Calculated properties

| crystal | space group | case | functional | remark | result | experiment |
|---|---|---|---|---|---|---|
| trigonal PtCr2Se2Te4 | P3m1, #156 | - | GGA-PBE | - | density of states within about 0.2 eV of the Fermi level 0.418 states/eV per atom; spin polarisation near the Fermi level 40.07 %; largest spin moment on one atom 2.760 μB | - |
| Cr2OTeCl2 | Pmm2 | on the lattice of Cr2OTeBr2 | GGA-PBE | - | density of states within about 0.2 eV of the Fermi level 0.559 states/eV per atom; spin polarisation near the Fermi level 91.74 %; largest spin moment on one atom 4.062 μB | - |
| B2 cobalt aluminide | Pm-3m, #221 | - | GGA-PBE | - | density of states within about 0.2 eV of the Fermi level 0.447 states/eV per atom; mean Fermi velocity 3.031 10⁵ m/s; largest spin moment on one atom 0.000 μB | - |
| HfGe2 | Cmcm | +1.5% shear strain between [010] and [001] | PW91 | - | density of states within about 0.2 eV of the Fermi level 0.245 states/eV per atom | - |
| trigonal Sn2CuAu | P-3m1, #164 | uniaxial strain ε = +3.6% along [0001] | GGA-PBE | - | density of states within about 0.2 eV of the Fermi level 0.334 states/eV per atom; mean Fermi velocity 11.42 10⁵ m/s | - |
| monoclinic PtNi3Si4 | Pm, #6 | uniaxial strain ε = -1.2% along [001] | GGA-PBEsol | - | density of states within about 0.2 eV of the Fermi level 0.263 states/eV per atom; energy relative to the unstrained cell 0.843 meV/atom; uniaxial stress, positive in tension -1.943 GPa | - |
| monoclinic MnSbTe3 | C2/m, #12 | - | rev-vdW-DF2 | doubtful | density of states within about 0.2 eV of the Fermi level 0.379 states/eV per atom | - |
| orthorhombic ordered IrGe0.5Si0.5 | Pmn21, #31 | uniaxial strain ε = -3% along [100] | GGA-PBEsol | - | density of states within about 0.2 eV of the Fermi level 0.417 states/eV per atom; energy relative to the unstrained cell 2.667 meV/atom; uniaxial stress, positive in tension -2.094 GPa | - |
| Hf3TiB4 | Cmmm | - | optB86b-vdW | - | density of states within about 0.2 eV of the Fermi level 0.530 states/eV per atom | - |
| orthorhombic WVTaC3 | Imm2, #44 | - | GGA-PBE | - | density of states within about 0.2 eV of the Fermi level 0.520 states/eV per atom; Drude plasma energy (mean over directions) 6.136 eV; resistivity times mean free path, ρλ (mean over directions) 7.239 10⁻¹⁶ Ω m² | - |
| Y2C2IBr | - | 2D slab | SCAN | doubtful: the k-mesh, or the interpolation on it, may be too coarse | density of states within about 0.2 eV of the Fermi level 0.304 states/eV per atom | - |
| tetragonal NiPdFe6 | P4/mmm, #123 | - | LDA | - | density of states within about 0.2 eV of the Fermi level 1.037 states/eV per atom; spin polarisation near the Fermi level -59.51 %; largest spin moment on one atom 2.661 μB | - |
| cubic TaMg2FeO6 | Fm-3m, #225 | - | GGA-PBEsol | - | density of states within about 0.2 eV of the Fermi level 0.331 states/eV per atom; spin polarisation near the Fermi level -97.11 %; largest spin moment on one atom 0.907 μB | - |
| orthorhombic CuCo | Cmmm, #65 | - | GGA-PBE | doubtful: the run may have ended in a false, metastable or unconverged electronic or spin state | density of states within about 0.2 eV of the Fermi level 2.176 states/eV per atom; mean Fermi velocity 1.737 10⁵ m/s; largest spin moment on one atom 0.000 μB | - |
| orthorhombic ZrSc2As2Se2 | Pmmm, #47 | -1% (001) biaxial strain | GGA-PBE | - | density of states within about 0.2 eV of the Fermi level 0.377 states/eV per atom | - |
| cubic AgCo | Pm-3m, #221 | - | GGA-PBE | - | density of states within about 0.2 eV of the Fermi level 1.270 states/eV per atom; mean Fermi velocity 2.683 10⁵ m/s; spin polarisation near the Fermi level -77.78 %; largest spin moment on one atom 1.761 μB; energy relative to the Cmmm structure 67.10 meV/atom | - |
| hexagonal MoHfN2 | P-6m2, #187 | +1.5% (0001) biaxial strain | GGA-PBE | - | density of states within about 0.2 eV of the Fermi level 0.626 states/eV per atom; mean Fermi velocity 3.033 10⁵ m/s | - |
| orthorhombic HfTiSiGe | Pmmm, #47 | - | rev-vdW-DF2 | - | density of states within about 0.2 eV of the Fermi level 0.521 states/eV per atom | - |
| cubic Pb2Ge | Fm-3m, #225 | - | LDA | - | density of states within about 0.2 eV of the Fermi level 0.321 states/eV per atom; mean Fermi velocity 8.439 10⁵ m/s; shear modulus (Hill average) 4.48 GPa; Young's modulus (Hill average) 13.05 GPa; elastic constant C11 61.25 GPa; elastic constant C12 43.04 GPa | - |
| monoclinic Ni2Pt2SiGe3 | Pm, #6 | +1% (001) biaxial strain | GGA-PBE | - | density of states within about 0.2 eV of the Fermi level 0.332 states/eV per atom | - |
| cubic Pt7Sb | Fm-3m, #225 | - | GGA-PBEsol | doubtful | density of states within about 0.2 eV of the Fermi level 1.088 states/eV per atom | - |
| tetragonal NbVBa2O6 | P4/mmm, #123 | uniaxial strain ε = +0.75% along [001] | GGA-PBEsol | - | density of states within about 0.2 eV of the Fermi level 0.286 states/eV per atom; spin polarisation near the Fermi level 38.44 %; energy relative to the unstrained cell 0.476 meV/atom; uniaxial stress, positive in tension 1.823 GPa | - |
| TiCoGe | P-62m | - | GGA-PBEsol | - | density of states within about 0.2 eV of the Fermi level 0.812 states/eV per atom; spin polarisation near the Fermi level 6.23 %; largest spin moment on one atom 0.129 μB | - |
| tetragonal NiCdPCl | I-4m2, #119 | - | RPBE | - | density of states within about 0.2 eV of the Fermi level 0.701 states/eV per atom | - |
| trigonal Ge3C | P3m1, #156 | - | GGA-PBE | doubtful | density of states within about 0.2 eV of the Fermi level 0.174 states/eV per atom; mean Fermi velocity 4.592 10⁵ m/s | - |
| tetragonal FeNi | P4mm, #99 | relaxed from Cmm2 | optB88-vdW | - | density of states within about 0.2 eV of the Fermi level 0.786 states/eV per atom; spin polarisation near the Fermi level -42.25 %; largest spin moment on one atom 2.597 μB | FeNi (alloy, Fm-3m): ordered moment 2.6 μB (for Fe, neutron diffuse scattering) |
| cubic SiGa | Pm-3m, #221 | - | LDA+SOC | doubtful | density of states within about 0.2 eV of the Fermi level 0.450 states/eV per atom | - |
| trigonal ditungsten nitride (W2N) | P-31m, #162 | +2% (0001) biaxial strain, out-of-plane dimension fixed | GGA-PBE | doubtful | density of states within about 0.2 eV of the Fermi level 0.499 states/eV per atom | - |
| trigonal ordered SnS1.5Se0.5 | P3m1, #156 | lattice fixed to that of W2S3Se | LDA | - | density of states within about 0.2 eV of the Fermi level 0.486 states/eV per atom | - |
| half-Heusler MnIrSb | - | - | GGA-PBE | - | density of states within about 0.2 eV of the Fermi level 0.425 states/eV per atom; mean Fermi velocity 4.350 10⁵ m/s; spin polarisation near the Fermi level 70.58 %; largest spin moment on one atom 3.145 μB | - |
| tetragonal AgCsF3 | I4/mcm, #140 | - | rSCAN | - | density of states within about 0.2 eV of the Fermi level 0.215 states/eV per atom | - |
| cubic AgTe | F-43m, #216 | - | LDA | - | density of states within about 0.2 eV of the Fermi level 0.770 states/eV per atom; mean Fermi velocity 6.239 10⁵ m/s | - |